PbSnTi6 in No. 147, superlattice with a 3 + 3 repeat / r2SCAN+rVV10 / DOS within ~0.4 eV of EF 1.365 states/eV per atom
Al3CuPt4 in No. 47 / PBEsol / DOS within ~0.4 eV of EF 0.279 states/eV per atom
AlZr2HfN in No. 63 / HISS / DOS within ~0.4 eV of EF 0.376 states/eV per atom
LaRbS2 in No. 166 / r2SCAN / electron band mass 0.67 m_e
CaPbCu4O6 in Pmm2, 1 + 1 superlattice / r2SCAN / mean atomic volume 13 Å3/atom
PtAuAg2 in R-3m, 1 + 1 superlattice / EAM (force field) / mean atomic volume 16 Å3/atom
PtV4 in No. 166 / PBEsol / enthalpy of formation -0.3 eV per atom
ordered LaGe0.25Si0.75 in No. 25 / HSE06 / mean atomic volume 26 Å3/atom
Cu2KRbC4 in No. 47, superlattice with a 2 + 2 repeat / HSE06 / mean atomic volume 25 Å3/atom
Cd2Pb4Se3S3 in No. 59, superlattice with a 2 + 2 repeat / PBEsol / enthalpy of formation -0.5 eV per atom
L12 SnNi3 in Pm-3m / PBEsol / mean atomic volume 12 Å3/atom; vs measured: volume = 13.03 Å³/atom (diffraction)
ordered InSb0.5As0.5 in No. 123, superlattice with a 3 + 3 repeat / r2SCAN / mean atomic volume 26 Å3/atom
Ag2CsBrCl2 in No. 63 / PBEsol / enthalpy of formation -1.0 eV per atom
TiFe2Al in P4/mmm / r2SCAN-L / DOS within ~0.4 eV of EF 1.060 states/eV per atom / spin polarization near the Fermi level -39.86 % / highest spin moment of any atom 0.356 μB
Ni2SrBaS6 in No. 187, superlattice with a 1 + 1 repeat / PBEsol / maximum phonon frequency at Γ (simulation cell) 359.9 cm^-1
CdMgTeSe in No. 8, superlattice with a 2 + 2 repeat / PBEsol / DOS within ~0.4 eV of EF 0.136 states/eV per atom
LiEuTeF in No. 129 / r2SCAN / enthalpy of formation -2.5 eV per atom
AuAgTi2 in No. 25, superlattice with a 1 + 1 repeat / LDA / DOS within ~0.4 eV of EF 1.284 states/eV per atom / spin polarization near the Fermi level 2.62 %
PtNiPd2Si2 in No. 11, superlattice with a 2 + 2 repeat / HSE06 / enthalpy of formation -0.8 eV per atom
ordered In2Te0.5S0.5 in No. 12, superlattice with a 2 + 2 repeat / MS-PBEl / DOS within ~0.4 eV of EF 0.311 states/eV per atom
VNbZr2C2N2 in No. 25, superlattice with a 1 + 1 repeat / LDA (remark: doubtful: it includes the strain energy of another functional's geometry) / enthalpy of formation -1.2 eV per atom
MgSnSe2 in P4/mmm, 1 + 1 superlattice / WC / DOS within ~0.4 eV of EF 0.106 states/eV per atom
PdTlCsSe2 in No. 44 / HSE06 / calculated VBM–CBM gap 1.3 eV
chalcopyrite copper thiogallate / r2SCAN / median of the optical transition energies 5.787 eV
silicon(IV) selenide in No. 72 / r2SCAN+D3(BJ) (remark: doubtful: it relaxed to a cell whose proportions differ from the given one's by over 8%) / mean atomic volume 28 Å3/atom; vs measured: volume = 28.25 Å³/atom (diffraction)
Sr2SbBr in No. 166 / r2SCAN / enthalpy of formation -1.8 eV per atom
Cr2V in No. 227 / LDA / mean atomic volume 12 Å3/atom
Hf2Zr2MnFe3 in P4/mmm, 4 + 4 superlattice / HISS (remark: doubtful: the cell isn't fully relaxed) / mean atomic volume 19 Å3/atom
MnSnNi6 in P4/mmm, 1 + 1 superlattice / MS-PBEl (remark: doubtful: it includes the strain energy of another functional's geometry) / enthalpy of formation -0.2 eV per atom
BiAg2Ba2Sb in No. 187, superlattice with a 1 + 1 repeat / r2SCAN / mean atomic volume 33 Å3/atom
HgAg3Mg2 in No. 164 / MACE-MPA-0 (machine-learned potential) / c44 12.80 GPa / maximum phonon frequency at Γ (simulation cell) 205.9 cm^-1 / VRH Poisson's ratio 0.408 / polycrystalline longitudinal elastic wave velocity vl 3.080 km/s / polycrystalline transverse sound velocity 1.213 km/s / θD^el 153.8 K
RhIrMoTa in No. 47 / PET-OMat-S (machine-learned potential) / enthalpy of formation -0.4 eV per atom